Q: What does r²SCAN give for CoMn₃Cs₄F₁₂ (R3̄m, No. 166)?
A: The highest spin moment of any atom is 4.600 μB.

Task: estimate the PBE+D3(BJ) result for Ti₂CO₂ (I4̄m2, No. 119) ((110) biaxial strain, ε = -2.4%).
Answer: volume 12.2 Å³/atom

Q: What does r²SCAN give for rock-salt SrTe (Fm3̄m, No. 225) ((001) biaxial strain, ε = +0.8%) (remark: doubtful)?
A: The conduction-band effective mass is 0.37 m_0.

Task: estimate the r²SCAN result for NiBiO₃ (R3c, No. 161) (ferromagnetic order).
Answer: calculated E_gap 0.00 eV
Experimentally, NiBiO3 (triclinic distorted perovskite, P-1) has a band gap of 1.1 eV (powder, soft X-ray emission and absorption).

Q: What does r²SCAN give for a sheet of HgI2?
A: The ionization potential (IP) is 6.51 eV.

Q: What does r²SCAN give for MoCr₄N₅ (R3̄m, No. 166)?
A: The spin polarisation in the vicinity of the Fermi level is 16.38 % and the highest spin moment of any atom is 2.852 μB.

Q: What does RPBE give for Al₂YLaO₆ (I4̄2m, No. 121) (-0.5% [001] uniaxial strain)?
A: The calculated E_gap is 3.81 eV.

Task: estimate the PBE result for Ta2VNbO10 (Amm2) (at 5 GPa) (remark: doubtful).
Answer: conduction-band effective mass 1.44 m_0

Q: What does PET-OMat-S (machine-learned potential) give for TaNb3As2P2 (Cm) (+1% biaxial strain in the (001) plane)?
A: The energy difference ΔE with respect to the unstrained lattice is 2.896 meV atom⁻¹ and the average in-plane stress (σ_xx + σ_yy)/2 (tensile > 0) is 2.643 GPa.

Task: estimate the HSE06@PBE result for a 2D sheet of NbAlAs₂Br₂ (remark: doubtful).
Answer: CBM depth below vacuum 4.44 eV

Q: What does PBEsol give for Al₂CdO₄ (I4̄, No. 82) (under an applied pressure of 4 GPa)?
A: The calculated E_gap is 2.79 eV.

Q: What does revPBE give for L12 TiNi3 (Pm-3m)?
A: The E_form is -0.46 eV atom⁻¹.
Experiment gives TiNi3 (P63/mmc) a formation enthalpy of -168.8 kJ/mol, or -0.4374 eV/atom (298 K, direct synthesis calorimetry).

Task: estimate the PET-OMat-S (machine-learned potential) result for CoMoSi (F4̄3m, No. 216) ((001) biaxial strain, ε = -1%).
Answer: energy difference ΔE with respect to the unstrained lattice 2.453 meV atom⁻¹ and average in-plane stress (σ_xx + σ_yy)/2 (tensile > 0) -2.774 GPa

Task: estimate the PET-OMat-S (machine-learned potential) result for Ru4GeSi (P-6m2).
Answer: elastic stiffness c11 185.1 GPa, elastic stiffness c12 336.5 GPa, elastic stiffness c13 184.1 GPa, elastic stiffness c33 317.9 GPa and elastic stiffness c44 23.77 GPa

Q: What does PBE+D3(BJ) give for SnPbO₂ (P4mm, No. 99)?
A: The volume is 18.7 Å³/atom.

Q: What does PBE give for Nb₂TaHfC₄ (P6̄m2, No. 187) (-2.25% [0001] uniaxial strain)?
A: The DOS within ~0.2 eV of E_F is 0.314 states/eV per atom, the energy difference ΔE with respect to the unstrained lattice is 12.78 meV atom⁻¹ and the stress along the uniaxial loading direction (positive for tension) is -13.80 GPa.